Computed values

HSE06 predicts that MnAl3Si2As3Se (R3m) has a formation energy from the elements of -0.51 eV/atom.
PBEsol predicts that the (0001) surface of BaHg$_5$ (P6/mmm) has a WF of 3.80 eV.
Boltzmann equation in PET-MAD, on a structure that the potential relaxed and DFT didn't predicts that FeP$_8$Ru (P2/m) (temperature: 300) has an average κ$_L$ at 300 K (MLIP, BTE) of 29.76 W/m-K, a lattice thermal conductivity along the most conductive direction at 300 K from the Boltzmann transport equation with a machine-learned potential of 32.08 W/m-K, a smallest principal value of the MLIP-based BTE lattice thermal conductivity tensor at 300 K of 26.44 W/m-K, a ratio of maximum to minimum directional lattice thermal conductivity at 300 K from the Boltzmann transport equation with a machine learning interatomic potential of 1.21, a mean phonon thermal conductivity κ$_{ph}$ at 300 K for isotopically pure material (Boltzmann transport, machine-learned force field) of 30.57 W/m-K and an average phonon broadening relative to mode frequency at 300 K from the BTE with a machine-learning force field of 0.40 %.
r²SCAN gives HfMo$_5$Ta$_6$ (P4/mmm) a resistivity ρ at 300 K of 19.4 uOhm cm.
Boltzmann equation in r2SCAN predicts that indium monosulfide (InS) (Pbca) (temperature: 300) has a mean κ$_{lat}$ at T = 300 K obtained by solving the phonon Boltzmann equation with r2SCAN force constants of 5.53 W/m-K, a lattice thermal conductivity along the least conductive direction at 300 K (BTE, r2SCAN) of 4.22 W/m-K, a κ$_L$ anisotropy (max/min) at 300 K from the r²SCAN phonon BTE of 1.68, an average relative linewidth ⟨Γ/ω⟩ at 300 K from the r2SCAN phonon Boltzmann equation of 1.66 % and a r2SCAN BTE coherent share of κ$_{lat}$ at 300 K of 1.71 %.
r2SCAN+rVV10 predicts that AsCsSb (Fmmm) has a ρ$_{calc}$ of 4.02 g/cm3, an E$_{compound}$ − E$_{competing}$ phases of 99 meV atom⁻¹ and an E$_{coh}$ per atom of 2.59 eV/atom.
HSE06 predicts that silicon disulfide (SiS$_2$) (I$\bar{4}$2d) has a magnetic moment per atom of 0.00 μB/atom.
r2SCAN+U gives O$_{31}$Ti$_{16}$ (Amm2) an average volume per atom of 10.8 Å³/atom.
HSE06 gives GaGe$_6$Sb (I$\bar{4}$2m) a calculated E$_g$ (direct) of 0.36 eV.
r2SCAN's bands fitted to HSE06's (with spin-orbit coupling) gives ordered AgGaTe$_{0.5}$S$_{1.5}$ (C2) a HSE06 band gap of the underlying bands, including spin–orbit coupling of 1.86 eV.
HSE06 with spin-orbit coupling gives Sb$_2$Sr (P2$_1$/m) an energy gap E$_g$ from HSE06 with spin-orbit interaction of 0.00 eV, an E$_{inv}$ (HSE06, negative for inverted bands) of -0.84 eV and a topological gap (HSE06) of 0.00 eV.
r2SCAN+rVV10 predicts that the (001) surface of NSn$_2$Th (P4/nmm) (a different cut) (remark: perhaps lowered by a distortion) has a surface energy σ of 0.57 J m-2.
Boltzmann equation in PET-MAD, on a structure that the potential relaxed and DFT didn't, with Hf's mass set to 27 gives HfAl4C4 (P-3m1) (temperature: 300, mass of: Hf, mass: 27.0) a phonon ⟨Γ/ω⟩ at 300 K (MLIP, BTE, modified mass for one element) of 0.73 %, a proportion of lattice thermal conductivity due to intermode tunnelling at 300 K (Boltzmann transport, ML interatomic potential, modified mass for one element) of 0.82 %, a Γ$_{4ph}$/Γ$_{total}$ of heat-carrying modes (300 K, MLIP-based BTE, modified mass for one element) of 2.6 % and a κ-weighted median phonon MFP at 300 K with mass substitution on one element (Boltzmann transport, ML force field) of 77.5 nm.
r²SCAN gives O$_{13}$Pb$_4$SbSn$_2$Ta (C2) (temperature: 300) a lattice thermal conductivity along the c axis at 300 K (BTE, r2SCAN) of 0.96 W/m-K.
Ziman's formula (on r2SCAN's electron-phonon coupling, with PBEsol's spin-orbit correction) gives ordered Hf$_{0.5}$Zr$_{0.5}$Ru (Fm$\bar{3}$m) (spin-orbit: if heavy) a temperature coefficient of the phonon-limited resistivity at 300 K (r2SCAN, with any spin-orbit correction) of 0.371 % per K.
r²SCAN predicts that the (11$\bar{2}$3) surface of ordered Mg$_{0.8}$Hg$_{0.2}$S (R3m) has a surface energy σ of 0.67 J m-2.
r²SCAN gives Li$_2$MgNb$_4$O$_8$ (P2/m) an average volume per atom of 10.3 Å³/atom.
rev-vdW-DF2 gives TaTe$_5$ (Cmcm) a magnetic moment per atom of 0.00 μB/atom.
r²SCAN gives the (110) surface of Ba2Pb3O8 (C2/m) a surface energy σ of 0.72 J m-2.
r2SCAN+rVV10 predicts that Ag$_3$Eu$_6$Te$_{14}$Tl (P6$_3$/mcm) (remark: the magnetic order is undecided) has a magnetic moment per atom of 0.00 μB/atom.
r2SCAN+U predicts that Ca2Cu3O5 (Cmmm) has a formation energy from the elements of -1.79 eV/atom.
r2SCAN+U predicts that Co$_4$O$_8$Si (F$\bar{4}$3m) has a ρ$_{calc}$ of 5.38 g/cm3 and an E$_{compound}$ − E$_{competing}$ phases of 142 meV atom⁻¹.
r²SCAN gives Co$_4$FeTa (P3m1) a magnetic moment per atom of 1.51 μB/atom.
r²SCAN gives the (100) surface of Be$_9$Cu$_2$SnTe$_{12}$ (P$\bar{4}$2m) a surface energy σ of 0.87 J m-2.
r2SCAN with the gap of HSE06, with independent particles predicts that LaMg$_5$S$_{11}$Sb$_9$Se$_9$ (P1) (gap: HSE06) has a largest principal refractive index in the long-wavelength limit of 2.90 and a single-oscillator energy E$_0$ of 4.4 eV.
MPB, on r2SCAN+rVV10 with the gap of HSE06 gives Zn12GaAl3Sb8Te10 (P1) (gap: HSE06, wavelength: 1550, height: 310) a minimum center-to-center spacing of two waveguides at a wavelength of 1550 nm of 1176 nm.
MPB, on r2SCAN with the gap of HSE06 predicts that ordered Mg$_{0.5}$Cd$_{0.5}$S (R3m) has a lower wavelength bound of a waveguide's anomalous-dispersion regime of 735 nm.
r2SCAN+rVV10 gives Al$_6$Mn$_2$Sb$_6$Te$_3$Zn (R3) a magnetic moment per atom of 0.00 μB/atom.
r²SCAN predicts that aluminium vanadate (AlVO$_4$) (Imma) has a ρ$_{calc}$ of 4.12 g/cm3, an E$_{compound}$ − E$_{competing}$ phases of 53 meV atom⁻¹ and an E$_{coh}$ per atom of 6.06 eV/atom.
r²SCAN predicts that the (11$\bar{2}$1) surface of Co$_3$Li$_2$Ni$_3$O$_9$Ti (P31m) (remark: may be polar) has a surface energy σ of 1.25 J m-2.
r2SCAN+D4 predicts that germanium monotelluride (GeTe) (Cmc2$_1$) has an average volume per atom of 28.7 Å³/atom. In experiments on GeTe (Fm-3m), the volume is 27.16 Å³/atom (diffraction).
phonons alone in r2SCAN, at 300 K gives MAX-phase CGaTi$_2$ (spin-orbit: if heavy) a phonon-limited electrical resistivity at 300 K (r2SCAN, including any spin-orbit correction) of 14.61 uOhm cm and an electronic mean free path ℓ at T = 300 K from r²SCAN, with any spin–orbit coupling correction included of 11.5 nm.